r²SCAN run on ZnMoO4 in I41/a finished: lowest Γ-point phonon frequency excluding acoustic modes (imaginary reported as negative) = -50.45 cm⁻¹
CAM-B3LYP run on B₂AsP in P-4m2 finished: calculated min. direct gap = 4.977 eV
PET-MAD-S 1.6+D3(BJ) (machine-learned potential) run on barium scandium gold oxide Ba₂ScAuO₆ in Fm-3m finished: Voigt–Reuss–Hill shear modulus = 89.04 GPa, Young's modulus E in the Hill approximation = 221.2 GPa, elastic modulus C11 = 276.5 GPa, elastic modulus C12 = 76.14 GPa, elastic modulus C44 = 82.31 GPa, ν_VRH = 0.242
LDA run on HgZn₃SSe₃ in Cm finished: formation energy from the elements = -0.51 eV per atom
DSH run on cubic BAs, at 12 GPa finished: calculated min. direct gap = 4.330 eV; vs experimental value: BAs (zinc blende, F-43m) at ambient pressure: smallest direct gap = 4.12 eV (300 K, spectroscopic ellipsometry)
HSE06 run on La-Cu-Ga compound LaCu₂Ga₃ in P6/mmm, -0.8% biaxial strain in the (10-10) plane finished: calculated electronic band gap = 0.00 eV
r²SCAN run on calcium platinum nitride CaPtN in P4₂/mmc finished: D_calc = 8.196 g/cc, average nearest-neighbor distance = 2.123 Å, a-axis lattice constant = 3.781 Å, lattice constant c = 7.062 Å, average Pt-site bond length (2 nearest neighbors) = 1.891 Å
GGA-PBEsol run on Cd4S3Se in Cm finished: volume per atom = 25.5 A^3/atom
PET-OMat-S (machine-learned potential) run on indium aluminum nitride InAl₅N₆ in P3m1 finished: lattice thermal conductivity (κxx + κyy + κzz)/3 at 300 K = 89.51 W/mK, phonon thermal conductivity κph in the plane normal to c at 300 K = 117.0 W/mK, c-axis phonon thermal conductivity κph at T = 300 K = 34.51 W/mK, average lattice thermal conductivity of the isotopically pure crystal at 300 K = 89.86 W/mK
PET-MAD-S 1.6 (machine-learned potential) run on zinc-blende BP in F-43m, -1% uniaxial strain along [110] finished: strain energy per atom = 1.325 meV atom⁻¹, stress along the uniaxial loading direction (positive for tension) = -3.736 GPa
HSE06 run on magnesium silver phosphide MgAgP in P4/nmm (remark: doubtful: it includes the strain energy of another functional's geometry) finished: formation energy from the elements = -0.33 eV per atom
BEEF-vdW run on Sc-Ir-Rh-Ga compound ScIrRhGa in F-43m finished: volume per atom = 15.4 A^3/atom